Simulation summary

| Formula | Space group | Theory | Cell volume per atom [Å³/atom] | expt. |
|---|---|---|---|---|
| Al8C3N4 | R3m | r²SCAN | 10.9 | Al8C3N4 (R-3m): volume = 10.93 Å³/atom (diffraction) |
| Cu2O | Pn-3m | r²SCAN | 12.8 | volume = 12.97 Å³/atom (diffraction) |
| LiTlBa2Mg4Mo2O24P4 | R3, rhombohedral | r2SCAN+rVV10 | 12.5 | - |
| In2TlW6Ta9 | Cmcm, orthorhombic | r²SCAN | 18.8 | - |
| Al2MnCoO6 | R3, rhombohedral | r2SCAN+U | 9.1 | - |
| BiAg3Na20Ge8Se28 | P2, monoclinic | HSEsol | 25.3 | - |
| Fe4ZrP2 | P4_2/mnm, tetragonal | r²SCAN | 12.8 | - |
| AlCr4B4 | Immm, orthorhombic | r²SCAN | 8.8 | - |